r2SCAN meta-GGA predicts that ordered RbCuS₀.₅Te₀.₅ (Amm2) (uniaxial strain ∥ [010]: +3%) has a V/N of 35.0 Å³ per atom. DFT (PBEsol) predicts that USbSe (P4/nmm) has a total magnetic moment per atom of 0.86 Bohr magnetons per atom. In the lab, it shows a saturation moment per atom of 0.56 μB (5 K, spontaneous moment from easy-axis magnetisation). rSCAN gives BaBiCuTe₃ (Cmcm) (at the lattice parameters of BaYCuTe₃) a calculated E_gap of 1.04 eV. r2SCAN meta-GGA gives ordered Mg₀.₅Zn₀.₂₅Cd₀.₂₅O (C2/m) a lowest photon energy hν with α ≥ 10 μm⁻¹ of 3.832 eV, a 589 nm reflectivity of 11.29 %, a 589 nm refractive index of 2.012, an imaginary part of the refractive index at 589 nm of 0.000, a 193 nm refractive index of 2.067 and an imaginary part of the refractive index at 193 nm of 0.601. PBEsol+DMFT gives MgZrPd₂ (Fm3̄m) a largest long-lived d-shell local moment in the paramagnetic state of 0.013 μB, a largest unscreened (instantaneous) d-shell local moment of 0.703 μB and a quasiparticle mass enhancement factor m*/mb of 1.008. HSE06 hybrid DFT predicts that KFeO6I (P312) (at 5 GPa) has a maximum atom-resolved spin moment of 1.937 μB. r2SCAN meta-GGA gives CdGaSbSe (R3m) an elastic stiffness constant C13 of 30.01 GPa, an elastic stiffness constant C33 of 102.7 GPa, an elastic stiffness constant C44 of 20.53 GPa, a Poisson's ratio (Hill) of 0.295, a polycrystalline longitudinal sound velocity of 3.930 km/s and a transverse sound velocity vt of the polycrystalline aggregate of 2.120 km/s. HSE06+D3 gives CBrN (I4mm) (at 4 GPa) a calculated Eg^dir of 5.370 eV.